Computed values

[HSE06] Y6AsN2S2 (No. 12): calculated bandgap energy = 0.00 eV
[r²SCAN] Na3LiC2O6 (No. 187): calculated bandgap energy = 3.86 eV
[HSE06] Pd3Au4Cu (No. 12): calculated bandgap energy = 0.00 eV
[HSE06] Hf2CSe (No. 194): calculated bandgap energy = 0.00 eV
[LDA] SnGe3S2TeSe (Cm): calculated bandgap energy = 0.15 eV
[HSE06] HfZrPt2GaBi (I-4): calculated bandgap energy = 1.21 eV
[DD-r2SCANH] Ga2SiTe (No. 122): calculated bandgap energy = 1.40 eV
[optB88-vdW] RbTlI2 (R-3m), (10-10) surface, 5.8 Å film (remark: doubtful: a label or description may not fit the structure that was computed): calculated bandgap energy = 2.66 eV
[LDA] alpha-Sr2CrO4: calculated bandgap energy = 0.00 eV [observed: Sr2CrO4 (I4/mmm): band gap 0.3 eV (film, in-plane optical conductivity)]
[HISS+SOC] tristrontium diarsenide (No. 71): calculated bandgap energy = 0.86 eV
[sX-LDA] SrAl2Ge2O8 (No. 147): calculated bandgap energy = 5.45 eV
[vdW-DF2] U2O2Te (I4/mmm) (remark: doubtful): calculated bandgap energy = 0.00 eV
[HSEsol+SOC] Ir2Pt (No. 139), (100)-oriented surface, 9.6 Å film: calculated bandgap energy = 0.00 eV
[vdW-DF3-opt1] Ca2BiF (No. 14), (001)-oriented surface, 13.8 Å film: calculated bandgap energy = 0.94 eV
[HISS] Nb3IrPt2 (No. 123), (110)-oriented surface, 4.0 Å film: calculated bandgap energy = 0.00 eV
[HSE06] LaCo2SiN (No. 63): calculated bandgap energy = 0.00 eV